Simulation summary

When Nb2W2C3 (space group Imm2, orthorhombic) is calculated with PET-OMat-S (machine-learned potential), the volume per atom is 12 Å3/atom. We ran MACE-MPA-0 (machine-learned potential) on MoAlB4 (space group P6/mmm, hexagonal) and found that its volume per atom is 9 Å3/atom. When VNbMoP3 (space group R3, rhombohedral) is calculated with LDA, the volume per atom is 14 Å3/atom. We ran SevenNet-l3i5 (machine-learned potential) on MoPd4 (space group I4/m, tetragonal) (+1% biaxial strain in the (001) plane) and found that its volume per atom is 15 Å3/atom. We ran r2SCAN on Sr3Al2O6 (space group I4/mmm, tetragonal) (at 6 GPa) and found that its volume per atom is 12 Å3/atom. We ran r2SCAN on GaAl3InBAs6 (space group Cm) and found that its volume per atom is 22 Å3/atom. We ran rMS-RPBEl on TiNi2Sn (space group Fm-3m) and found that its volume per atom is 14 Å3/atom. As measured, TiNi2Sn (Fm-3m) has a volume of 14.11 Å³/atom (diffraction). We ran r2SCAN on Cd3Hg3S4Se2 (space group P3m1) and found that its volume per atom is 27 Å3/atom. We ran LDA on Se2Br (space group C2/m, monoclinic) and found that its volume per atom is 26 Å3/atom. We ran r2SCAN on NaZn2AlSe3S (space group Cm, monoclinic) and found that its volume per atom is 24 Å3/atom. We ran TM on PdAuAgIn (space group I-4m2) (-3.6% biaxial strain in the (100) plane) and found that its volume per atom is 17 Å3/atom. We ran rigid-ion Morse (force field) on Ba6GeO8 (space group Fm-3m, cubic) and found that its volume per atom is 20 Å3/atom. When Mg2Cu3S4Te (space group R3m, rhombohedral) (+3% uniaxial strain along [0001]) is calculated with PET-OMat-S (machine-learned potential), the volume per atom is 22 Å3/atom. We ran r2SCAN on L12 Pt3Cu (space group Pm-3m, cubic) and found that its volume per atom is 14 Å3/atom. When Ca2BiSbO6 (space group R-3) is calculated with PBEsol, the volume per atom is 14 Å3/atom. We ran B3LYP+SOC on stannite-type Cu2CdSiTe4 and found that its volume per atom is 30 Å3/atom. When Ta2Co3Cu (space group R-3m, rhombohedral) is calculated with CHGNet 0.3.0 (machine-learned potential), the volume per atom is 13 Å3/atom. When Ti3Rh2NiGaAl2 (space group Amm2) is calculated with r2SCAN, the volume per atom is 15 Å3/atom. When PtAu (space group P63/mmc, hexagonal) is calculated with SG4, the volume per atom is 16 Å3/atom. We ran HSE06 on W2CuRuIr2Rh2 (space group C222, orthorhombic) and found that its volume per atom is 14 Å3/atom. When CdTe is calculated with PBEsol, the volume per atom is 34 Å3/atom. In experiments on CdTe (F-43m), the volume is 34.01 Å³/atom (diffraction). When MgLi2SiTe4 (space group I-42m, tetragonal) is calculated with r2SCAN, the volume per atom is 30 Å3/atom. When Au2Sb (space group Fm-3m) is calculated with PBEsol, the volume per atom is 22 Å3/atom. We ran r²SCAN+rVV10 on TiNiCuAl (space group F-43m) (+0.5% biaxial strain in the (001) plane) and found that its volume per atom is 13 Å3/atom.